SrLaGaS4 (P21/m) | r2SCAN+rVV10 shifted to the HSE06 gap | n∞: 2.34 | high-frequency relative permittivity: 5.48 | real part of the complex refractive index at 589 nm: 2.45 | zero-frequency electronic birefringence Δn(0): 0.056 | birefringence Δn at 589 nm: 0.049 | lowest photon energy with direct absorption coefficient α_dir ≥ 1 μm⁻¹: 3.50 eV
elpasolite Cs2NaYBr6 | r2SCAN+rVV10 shifted to the HSE06 gap | n∞: 1.75 | high-frequency relative permittivity: 3.08 | real part of the complex refractive index at 589 nm: 1.79 | Abbe number: 33 | lowest photon energy with direct absorption coefficient α_dir ≥ 1 μm⁻¹: 5.61 eV | computed blueshift of the absorption onset from the bandgap: 0.16 eV
C19H14F3OP (P-1) | r2SCAN+rVV10 shifted to the HSE06 gap | n∞: 1.77 | high-frequency relative permittivity: 3.12 | real part of the complex refractive index at 589 nm: 1.81 | zero-frequency electronic birefringence Δn(0): 0.100 | birefringence Δn at 589 nm: 0.113 | Abbe number: 24
Sr2ZnO3 (C2/c) | r2SCAN shifted to the HSE06 gap | n∞: 1.87 | high-frequency relative permittivity: 3.48 | real part of the complex refractive index at 589 nm: 1.90 | zero-frequency electronic birefringence Δn(0): 0.046 | birefringence Δn at 589 nm: 0.050 | Abbe number: 35
C13H16N4O2 (P21212) | r2SCAN+rVV10 shifted to the HSE06 gap | n∞: 1.72 | high-frequency relative permittivity: 2.95 | real part of the complex refractive index at 589 nm: 1.75 | zero-frequency electronic birefringence Δn(0): 0.075 | birefringence Δn at 589 nm: 0.086 | Abbe number: 32
Na3Dy2TmTe6 (C2/m) | r2SCAN+rVV10 shifted to the HSE06 gap | n∞: 2.61 | high-frequency relative permittivity: 6.82 | real part of the complex refractive index at 589 nm: 2.93 | zero-frequency electronic birefringence Δn(0): 0.173 | birefringence Δn at 589 nm: 0.308 | lowest photon energy with direct absorption coefficient α_dir ≥ 1 μm⁻¹: 2.92 eV
HfF4·3H2O (P21/c) | r2SCAN+rVV10 shifted to the HSE06 gap | n∞: 1.50 | high-frequency relative permittivity: 2.25 | real part of the complex refractive index at 589 nm: 1.51 | zero-frequency electronic birefringence Δn(0): 0.052 | birefringence Δn at 589 nm: 0.054 | Abbe number: 92
Sr4GeSe5 (I4) | r2SCAN+rVV10 shifted to the HSE06 gap | n∞: 2.42 | high-frequency relative permittivity: 5.84 | real part of the complex refractive index at 589 nm: 2.60 | zero-frequency electronic birefringence Δn(0): 0.068 | birefringence Δn at 589 nm: 0.085 | Abbe number: 9.9
CsK3ZnBi2 (P63/mmc) | r2SCAN+rVV10 shifted to the HSE06 gap | n∞: 2.64 | high-frequency relative permittivity: 6.95 | real part of the complex refractive index at 589 nm: 3.35 | zero-frequency electronic birefringence Δn(0): 0.689 | birefringence Δn at 589 nm: 1.350 | lowest photon energy with direct absorption coefficient α_dir ≥ 1 μm⁻¹: 1.60 eV
C12H10CuN2O8 (P-1) | r2SCAN+rVV10 shifted to the HSE06 gap | n∞: 1.91 | high-frequency relative permittivity: 3.64 | real part of the complex refractive index at 589 nm: 2.00 | zero-frequency electronic birefringence Δn(0): 0.682 | birefringence Δn at 589 nm: 0.823 | Abbe number: 11
PbHgIn2I4 (C2/m) | r2SCAN+rVV10 shifted to the HSE06 gap | n∞: 2.88 | high-frequency relative permittivity: 8.30 | real part of the complex refractive index at 589 nm: 3.54 | zero-frequency electronic birefringence Δn(0): 0.365 | birefringence Δn at 589 nm: 0.887 | lowest photon energy with direct absorption coefficient α_dir ≥ 1 μm⁻¹: 1.90 eV
Tl3Mn2Br3Cl4 (Immm) | r2SCAN+U+rVV10 shifted to the HSE06 gap | n∞: 2.02 | high-frequency relative permittivity: 4.08 | real part of the complex refractive index at 589 nm: 2.08 | zero-frequency electronic birefringence Δn(0): 0.034 | birefringence Δn at 589 nm: 0.039 | Abbe number: 23
NaCdAuTe2 (Pccm) | r2SCAN shifted to the HSE06 gap + SOC | n∞: 2.75 | high-frequency relative permittivity: 7.54 | real part of the complex refractive index at 589 nm: 3.14 | zero-frequency electronic birefringence Δn(0): 0.364 | birefringence Δn at 589 nm: 0.553 | lowest photon energy with direct absorption coefficient α_dir ≥ 1 μm⁻¹: 2.36 eV
Cs3Ca2At2Br5 (I4/mmm) | r2SCAN+rVV10 shifted to the HSE06 gap | n∞: 1.80 | high-frequency relative permittivity: 3.25 | real part of the complex refractive index at 589 nm: 1.85 | zero-frequency electronic birefringence Δn(0): 0.022 | birefringence Δn at 589 nm: 0.025 | Abbe number: 26
YAuSnTe3 (P21/m) | r2SCAN+rVV10 shifted to the HSE06 gap | n∞: 3.84 | high-frequency relative permittivity: 14.7 | real part of the complex refractive index at 589 nm: 5.17 | zero-frequency electronic birefringence Δn(0): 0.417 | birefringence Δn at 589 nm: 0.922 | lowest photon energy with direct absorption coefficient α_dir ≥ 1 μm⁻¹: 1.16 eV
MgNb2O6 (C2/m) | r2SCAN shifted to the HSE06 gap | n∞: 2.04 | high-frequency relative permittivity: 4.17 | real part of the complex refractive index at 589 nm: 2.09 | zero-frequency electronic birefringence Δn(0): 0.203 | birefringence Δn at 589 nm: 0.220 | Abbe number: 33
Sr4ZnRe2O12 (R-3m) | r2SCAN shifted to the HSE06 gap | n∞: 2.26 | high-frequency relative permittivity: 5.12 | real part of the complex refractive index at 589 nm: 2.38 | zero-frequency electronic birefringence Δn(0): 0.039 | birefringence Δn at 589 nm: 0.047 | Abbe number: 13
Cs2RbCrOF5 (Fmm2) | r2SCAN+U shifted to the HSE06 gap | n∞: 1.59 | high-frequency relative permittivity: 2.52 | real part of the complex refractive index at 589 nm: 1.61 | zero-frequency electronic birefringence Δn(0): 0.131 | birefringence Δn at 589 nm: 0.142 | lowest photon energy with direct absorption coefficient α_dir ≥ 1 μm⁻¹: 2.66 eV
InSnBr2F (P21/m) | r2SCAN+rVV10 shifted to the HSE06 gap | n∞: 2.35 | high-frequency relative permittivity: 5.52 | real part of the complex refractive index at 589 nm: 2.54 | zero-frequency electronic birefringence Δn(0): 0.332 | birefringence Δn at 589 nm: 0.442 | Abbe number: 8.6
Nd2Ti2O7 (P21) | r2SCAN shifted to the HSE06 gap | n∞: 2.17 | high-frequency relative permittivity: 4.69 | real part of the complex refractive index at 589 nm: 2.22 | zero-frequency electronic birefringence Δn(0): 0.063 | birefringence Δn at 589 nm: 0.068 | Abbe number: 28
3R-MoSe2 | r2SCAN+rVV10 shifted to the HSE06 gap | n∞: 3.60 | high-frequency relative permittivity: 13.0 | real part of the complex refractive index at 589 nm: 4.33 | zero-frequency electronic birefringence Δn(0): 0.751 | birefringence Δn at 589 nm: 1.301 | lowest photon energy with direct absorption coefficient α_dir ≥ 1 μm⁻¹: 1.89 eV; vs experiment: MoSe2 (2H, P63/mmc): refractive index 4.93 (at 590 nm, Kramers-Kronig reflectivity), electronic permittivity 17.1 (in the basal plane, infrared reflectivity); MoSe2 (layered, uniaxial, P63/mmc): size of the birefringence 1.44 (at 1550 nm, optically negative, spectroscopic ellipsometry)
LiNiOF2 (P21/c) | r2SCAN+U shifted to the HSE06 gap | n∞: 1.63 | high-frequency relative permittivity: 2.66 | real part of the complex refractive index at 589 nm: 1.65 | zero-frequency electronic birefringence Δn(0): 0.098 | birefringence Δn at 589 nm: 0.108 | Abbe number: 43
Rb2Cr2US6 (C2/m) | r2SCAN+rVV10 shifted to the HSE06 gap | n∞: 2.34 | high-frequency relative permittivity: 5.45 | real part of the complex refractive index at 589 nm: 2.53 | zero-frequency electronic birefringence Δn(0): 0.288 | birefringence Δn at 589 nm: 0.503 | lowest photon energy with direct absorption coefficient α_dir ≥ 1 μm⁻¹: 1.98 eV
SrH4P2O6 (P-1) | r2SCAN+rVV10 shifted to the HSE06 gap | n∞: 1.59 | high-frequency relative permittivity: 2.53 | real part of the complex refractive index at 589 nm: 1.60 | zero-frequency electronic birefringence Δn(0): 0.052 | birefringence Δn at 589 nm: 0.054 | Abbe number: 74